{"formula": "Mg2SiSe4", "sg": "Fd-3m", "case": "under 1.5 GPa pressure", "xc": "PBEsol", "average volume per atom [A^3/atom]": 21}
{"formula": "CaGaSi", "sg": "Pmmm", "xc": "HSE06", "average volume per atom [A^3/atom]": 22}
{"formula": "NbCoSi", "sg": "F-43m", "case": "+4.5% strain applied along the [111] axis", "xc": "LDA", "average volume per atom [A^3/atom]": 14}
{"formula": "manganese hexafluorotitanate (MnTiF6)", "sg": "Fm-3m", "case": "+1% strain applied along the [111] axis", "xc": "HSE06", "average volume per atom [A^3/atom]": 16}
{"formula": "Al5PBi2Sb2", "sg": "Imm2", "xc": "r2SCAN", "average volume per atom [A^3/atom]": 28}
{"formula": "Pt2CoAl3", "sg": "P4/mmm", "case": "+1.5% strain applied along the [110] axis", "xc": "HISS", "average volume per atom [A^3/atom]": 13}
{"formula": "Nb10SnPb", "sg": "C2/m", "case": "-1.5% uniaxial strain along [100]", "xc": "PET-OMAD-S (machine-learned potential)", "average volume per atom [A^3/atom]": 18}
{"formula": "ZnPtAl5", "sg": "P4/mmm", "xc": "LDA", "average volume per atom [A^3/atom]": 16}
{"formula": "Y2PdZnO6", "sg": "R-3", "xc": "B3PW91", "average volume per atom [A^3/atom]": 12}
{"formula": "Al3Ni2", "sg": "Immm", "case": "under biaxial strain of -1% in the (100) plane", "xc": "PET-MAD-S 1.6 (machine-learned potential)", "average volume per atom [A^3/atom]": 13}
{"formula": "TaNi5", "sg": "F-43m", "case": "-2.4% strain applied along the [111] axis", "xc": "r2SCAN", "average volume per atom [A^3/atom]": 11}
{"formula": "Cs2BrIF2", "sg": "I4mm", "xc": "r2SCAN", "average volume per atom [A^3/atom]": 33}
{"formula": "BaPbTi2O6", "sg": "Pmm2", "xc": "r2SCAN", "average volume per atom [A^3/atom]": 13}
{"formula": "C5H3ClN2O2", "sg": "P1", "case": "under 4 GPa pressure", "xc": "r2SCAN+D3(BJ)", "average volume per atom [A^3/atom]": 10, "observed": "C5H3ClN2O2 (P1) at ambient pressure: volume 11.50 Å³/atom (100 K, diffraction)"}
{"formula": "Rh3PtGa2", "sg": "P2/m", "case": "+2% biaxial strain in the (001) plane", "xc": "HSE06", "average volume per atom [A^3/atom]": 14}
{"formula": "PtCdF6", "sg": "R-3", "xc": "r2SCAN", "average volume per atom [A^3/atom]": 14, "observed": "volume 13.82 Å³/atom (diffraction)"}